Computed values

DFT-PBE run on (111)-oriented c-elemental silicon surface, slab thickness 15.7 Å, H-passivated finished: E_vac − E_CBM = 3.9 eV
HSE06@PBE run on (110)-oriented zinc-blende cadmium(II) telluride surface, film thickness 6.9 Å finished: computed direct gap Eg,dir = 2.238 eV; vs lab value: bulk CdTe (zincblende, F-43m): band gap = 1.56 eV (300 K)
EAM (force field) run on Co [Fm-3m], (001) surface, 12.3 Å film finished: specific surface energy = 2.5 J/m²; vs lab value: Co (Fm-3m): mean surface energy = 2.282 J/m² (high temperature, near melting point)
PW91 run on Cd2Zn2S3Se [P3m1], neutral Cd vacancy (next to 1 S and 3 Se), 32-atom cell, from the pure elements (remark: doubtful: it includes the strain energy of another functional's geometry) finished: E_f = 2.1 eV
DFT (LDA) run on CrGaS₂Br₂ [Pmm2, No. 25] finished: largest single-site spin moment (m_max) = 3.099 μ_B
DFT-PBEsol run on CdHfAs₂O₈ [I4̄m2, No. 119], Si-on-As substitution (site 1 of 2), 1 in every 6 substituted finished: a-axis length = 6.871 Å, lattice constant c = 6.167 Å, ⟨dNN⟩ (dopant site, 4-fold coordination) = 1.651 Å, volumetric strain based on volume per atom = -1.176 %
DFT (LDA) run on GaN [P63mc], neutral Ga vacancy, under +4.5% of biaxial strain in the (0001) plane, 36-atom cell finished: total spin magnetic moment of the cell = 2.939 μ_B, largest single-site spin moment (m_max) = 0.241 μ_B
HSE06@PBE run on (100)-oriented In₂GaN₃ surface [Cmc2₁, No. 36], film thickness 15.6 Å finished: computed direct gap Eg,dir = 1.217 eV
DFT-PBEsol run on (100)-oriented NbWSi₄ surface [Cmmm, No. 65], film thickness 6.9 Å finished: DOS near EF (about ±0.2 eV) = 0.802 states/eV per atom
DFT-PBE run on (010)-oriented Cd₂ZnSSe₂ surface [Cm, No. 8], film thickness 8.4 Å finished: specific surface energy = 0.3 J/m²
HSE06@PBE run on 1T-SnSSe, atomically thin sheet, number of layers: 3 finished: computed direct gap Eg,dir = 1.695 eV
HSE06@PBE run on GaAl2N3 [Cmc21], (100) surface, 14.1 Å film finished: computed direct gap Eg,dir = 4.078 eV; vs lab value: GaAl2N3 (alloy, P63mc): band gap = 4.87 eV (film, optical transmittance and reflectance)
DFT-PBE run on thallium monoiodide (TlI) [Fm3̄m, No. 225] finished: a-axis length = 7.116 Å
rev-vdW-DF2 run on PbZnS2 [R3m] finished: computed largest gap near EF = 0.901 eV, computed E_gap (HOMO-LUMO) = 0.901 eV
DFT-PBEsol run on Nb₂ZrTiO₈ [I4/mmm, No. 139] finished: largest single-site spin moment (m_max) = 0.443 μ_B
PBE+D3(BJ) run on InGaSeTe [R3m, No. 160] finished: elastic stiffness c13 = 12.48 GPa, elastic stiffness c33 = 34.48 GPa, elastic stiffness c44 = 11.41 GPa, νH = 0.247
DFT-r2SCAN run on CaCd₃ [Pm3̄m, No. 221], neutral Cd self-interstitial, 32-atom supercell, Cd-rich conditions (remark: doubtful) finished: E_f = -1.4 eV
DFT-PBEsol run on cotunnite-type ZrO2 [Pnma] finished: average volume per atom = 10 Å³/atom; vs lab value: ZrO2 (P21/c): volume = 11.73 Å³/atom (298 K, diffraction)
DFT-r2SCAN run on A-type Lu2O3 [P-3m1] finished: average volume per atom = 13 Å³/atom; vs lab value: Lu2O3 (I213): volume = 14.02 Å³/atom (diffraction)
DFT-PBEsol run on ditantalum pentoxide (Ta₂O₅) [Cmmm, No. 65], (010) surface plane, film thickness 19.7 Å finished: ionization potential = 5.7 eV
r2SCAN+D3(BJ) run on TiSiO4 [P-6m2] finished: computed largest gap near EF = 4.397 eV, computed E_gap (HOMO-LUMO) = 4.397 eV
rev-vdW-DF2 run on orthorhombic thallium monofluoride [Pbcm, No. 57] finished: average volume per atom = 22 Å³/atom; vs lab value: volume = 21.68 Å³/atom (diffraction)
DFT-PBEsol run on (112̄0)-oriented MgCdZn₂S₄ surface [P3m1, No. 156], film thickness 3.9 Å finished: ionization potential = 6.3 eV
GFN1-xTB (tight binding) run on Ge3Si5 [Pmm2], neutral Ge vacancy (site 3 of 3), 32-atom cell finished: computed E_gap (HOMO-LUMO) = 0.000 eV
PET-OMat-S (machine-learned potential) run on In₂PSb [P3m1, No. 156], Te-on-Sb substitution, (0001)-oriented, in-plane biaxial strain of +0.5%, 1 of 9 sites doped finished: ΔE_sub = -0.5 eV
MACE-MPA-0 (machine-learned potential) run on (110)-oriented L10 PdNi surface, film thickness 3.8 Å finished: specific surface energy = 1.6 J/m²
rev-vdW-DF2 run on MnP2SnS6 [C2] finished: a-axis length = 6.302 Å, cell parameter along the b axis = 10.96 Å, lattice constant c = 6.785 Å, crystal density = 3.178 g cm⁻³, mean nearest-neighbour distance = 2.191 Å, cell angle beta (conventional cell) = 107.5 degrees
DFT (LDA) run on (110)-oriented rock-salt lead monosulfide surface, film thickness 14.6 Å finished: vacuum work function = 4.5 eV; vs lab value: PbS (Fm-3m): work function = 4.8 eV
r2SCAN+D3(BJ) run on WMo₃S₈ [Imm2, No. 44], Bi-on-Mo substitution (site 1 of 2), 1 in every 6 substituted finished: ΔE_sub = 6.7 eV
DFT-PBEsol run on SrPd₂Ge₂ [I4/mmm, No. 139] finished: DOS near EF (about ±0.4 eV) = 0.545 states/eV per atom
SevenNet-l3i5 (machine-learned potential) run on (112̄0)-oriented Ga₂CO surface [P3m1, No. 156], film thickness 6.7 Å finished: specific surface energy = 1.0 J/m²
HSE06@PBE run on rock-salt RbF [Fm-3m], (001) surface, 17.2 Å film finished: computed direct gap Eg,dir = 6.863 eV; vs lab value: bulk RbF (rock salt, Fm-3m): band gap = 10.3 eV (mostly low-temperature values)